full-Heusler MnCo<sub>2</sub>Ge
functional: r²SCAN
max. atomic moment: 3.17 Bohr magnetons
net magnetization: 1.27 T
spin polarization ratio at the Fermi energy (absolute value): 80 %
energy by which FM order is favored over the best competing order: 150 meV per magnetic atom
measured: ordered moment = 3.25 μB (for Mn, XMCD), saturation magnetisation = 1.307 T (bulk)

MnNiZn in P4mm
functional: PBE
max. atomic moment: 3.41 Bohr magnetons
net magnetization: 0.00 T
spin polarization ratio at the Fermi energy (absolute value): 0.0 %
energy by which FM order is favored over the best competing order: -38 meV per magnetic atom